Q: What does DFT-PBE give for ZnV2O6 (C2)?
A: The average electron effective mass is 3.34 m_0.

Task: estimate the PW91 result for PbZrO3 (P4mm) (on the lattice of PbTiO3).
Answer: theoretical smallest valence-to-conduction band gap at the same k-point 2.647 eV

Task: estimate the DFT (LDA) result for LiInOTe (Pmm2) (remark: without LO-TO splitting).
Answer: highest Γ-point phonon frequency 453 1/cm

Q: What does DFT-PBEsol give for SrGa2 (P6/mmm) (-0.8% uniaxial strain along [1-100])?
A: The lattice parameter along the a axis is 4.291 angstrom, the unit cell dimension c is 4.717 angstrom, the density ρ is 4.988 g cm⁻³, the average distance from each atom to its closest neighbor is 2.790 angstrom, the shortest Ga nearest-neighbour distance is 2.478 angstrom and the longest center-to-vertex distance in the Ga coordination polyhedron is 2.486 angstrom.
In the lab, unstrained SrGa2 (P6/mmm) shows a = 4.348, c = 4.736 Å (Guinier powder XRD).

Q: What does DFT-r2SCAN give for Cu3Se2 (Cmm2)?
A: The electronic DOS in a window of about ±0.2 eV centered on the Fermi energy is 0.843 states/eV per atom.

Task: estimate the DFT-PBE result for Ag3Cu3Al2 (Pm) (on the lattice of Ag3Cu3Sn2).
Answer: theoretical E_gap 0.00 eV

Task: estimate the DFT-PBEsol result for hexagonal close-packed Pd (remark: without LO-TO splitting).
Answer: highest Γ-point phonon frequency 227 1/cm

Q: What does DFT-PBE give for Zn5S3Se2 (R3m) (at 1 GPa)?
A: The theoretical smallest valence-to-conduction band gap at the same k-point is 1.647 eV.

Q: What does DFT (LDA) give for CdS (P3m1) (+3% biaxial strain in the (0001) plane)?
A: The average electron effective mass is 0.08 m_0.
When unstrained CdS (P63mc) is measured, the electron mass is 0.21 m_e (average weighted mass).

Q: What does SevenNet-l3i5 (machine-learned potential) give for C54 TiSi2 (at 6 GPa)?
A: The average volume per atom is 13.7 Å^3/atom.
In experiments on TiSi2 (Fddd) at ambient pressure, the volume is 14.14 Å³/atom (diffraction).

Task: estimate the MACE-MPA-0 (machine-learned potential) result for PbSiCSn (Pmn21).
Answer: enthalpy of formation 0.20 eV per atom

Q: What does DFT-PBE give for CaCdF4 (R-3m) (+2.25% biaxial strain in the (10-10) plane, other dimensions held)?
A: The theoretical E_gap is 4.01 eV.

Task: estimate the DFT-r2SCAN result for Nb2Ti6Si7Ge (Pmmm) (+2.25% shear strain between [100] and [010]).
Answer: electronic DOS in a window of about ±0.4 eV centered on the Fermi energy 0.550 states/eV per atom, strain energy per atom 1.643 meV/atom and σ_shear 1.580 GPa

Task: estimate the TPSS result for Hf2ZrCr2N5 (R3m) (+1.5% biaxial strain in the (0001) plane).
Answer: net magnetization 0.48 Bohr magnetons per atom

Q: What does DFT-PBE give for a sheet of Hf3S4Se2?
A: The ionization energy is 5.95 eV.

Q: What does DFT-PBEsol give for HgMg3S2Se2 (P3m1)?
A: The density ρ is 4.109 g cm⁻³, the average distance from each atom to its closest neighbor is 2.498 angstrom, the lattice parameter along the a axis is 4.147 angstrom, the unit cell dimension c is 13.45 angstrom and the Mg-site bond length averaged over the 4 nearest neighbours is 2.521 angstrom.